Computed values

formula, symmetry, case, experimental value, method, result
M'-type TaYO₄ (010) surface, -, 11.1 Å thick film, "bulk TaYO4 (P2/c): band gap = 5.1 eV (powder, absorption edge and luminescence excitation)", DFT-PBEsol, calculated band gap Eg 4.02 eV
ordered Sc₀.₈In₀.₂N (010) surface, "Immm, No. 71", 9.0 Å thick film, -, DFT-PBEsol, surface energy per unit area 1.21 J/m²
CdZnSSe, P3m1, "(11-20) surface, 4.1 Å film", -, PBE0@PBE, E_vac − E_CBM 3.07 eV
2H-AuAlO2, P63/mmc, "Cd substituting for Al, 1 in 8", -, DFT-PBE, energy of substitution 6.38 eV
Ce, Fm-3m, -, "a = 4.82 Å (dense fcc (low-temperature), below 100 K)", DFT-PBEsol, lattice parameter a 4.571 Å
ZrTiSi2, P21/m, -, -, DFT (LDA), electronic DOS in a window of about ±0.4 eV centered on the Fermi energy 0.364 states/eV per atom
AlZr₂HfC₄, "Pmmm, No. 47", "neutral point defect V_C (next to 2 Al, 2 Hf and 2 Zr), 32-atom host supercell", -, DFT (r2SCAN), mean outward relaxation of the nearest neighbours around the defect 0.166 Å; maximum change in position of a host atom 0.242 Å
GeSi5N8, Pm, "Se substituting for N (site 7 of 8), 1 in 16", -, DFT-PBEsol, calculated largest energy gap near the Fermi level 3.019 eV; calculated occupied-unoccupied gap 0.000 eV
In₄CdZnS₈, "F4̄3m, No. 216", -, -, MACE-MPA-0 (machine-learned potential), "G_Hill 24.15 GPa; Young's modulus (Voigt–Reuss–Hill average) 64.71 GPa; largest normal-mode wavenumber at the simulation cell's Brillouin-zone center 349.7 1/cm; mixing energy relative to ZnIn₂S₄ and CdIn₂S₄ in the Fd3̄m structure 5.286 meV per atom; ν_VRH 0.340; speed of sound (longitudinal, polycrystalline) 4.629 km s⁻¹"
ThTe₂I₂, "C2/m, No. 12", "atomically thin sheet, 3-layer", -, rVV10, calculated lowest direct bandgap 0.789 eV
ordered Sc₀.₇₅Al₀.₂₅N, "Cmmm, No. 65", "point defect S_N (next to 1 Al and 5 Sc), substitution level 1/16", -, DFT-PBEsol, energy of substitution 1.74 eV
Zr2Si, I4/mcm, -, a = 6.609 Å (tetragonal), DFT-PBEsol, lattice parameter a 6.559 Å; lattice constant c 5.266 Å
La3YAl4O12, Im-3m, -, -, SevenNet-0+D3(BJ) (machine-learned potential), volume per atom 10.6 Å³ per atom
CaF₂, "Fm3̄m, No. 225", "neutral point defect V_Ca, Ca-rich limit, 24-atom supercell", -, DFT-PBE, formation enthalpy 13.57 eV
4H-NbSe₂, -, "atomically thin sheet, 1 layer thick", -, rev-vdW-DF2, electronic DOS in a window of about ±0.2 eV centered on the Fermi energy 0.933 states/eV per atom
PtCo₅ (001) surface, "P2/m, No. 10", 6.1 Å thick film, -, DFT-PBEsol, net magnetic moment μ 1.56 μ_B/atom